DFT results

FeO (P42/mmc), (101) surface; r2SCAN meta-GGA; electron work function: 4.03 eV [experimental value: FeO (NaCl type, Fm-3m): work function 3.85 eV]
Ti4MoNi3 (P4/mmm), (201) surface, no spin; r2SCAN meta-GGA; electron work function: 4.23 eV
D019 Fe3Ge(0001) slab; r2SCAN meta-GGA; electron work function: 4.70 eV
C11b niobium disilicide(102) slab (I4/mmm, tetragonal); r2SCAN meta-GGA; electron work function: 4.57 eV [experimental value: NbSi2 (P6222): work function 4.19 eV (298 K)]
ordered LaBeGe0.5Si0.5(11-24) slab (P-6m2, hexagonal); r2SCAN meta-GGA; electron work function: 3.24 eV
AlMnTa(101) slab (Cmcm, orthorhombic); r2SCAN meta-GGA; electron work function: 4.17 eV
WFeB (Pnma), (210) surface; r2SCAN meta-GGA; electron work function: 4.94 eV
FeSi2 (P4/mmm), (110) surface; r2SCAN meta-GGA; electron work function: 4.96 eV [experimental value: FeSi2 (Cmce): work function 4.7 eV (film, ultraviolet photoelectron spectroscopy)]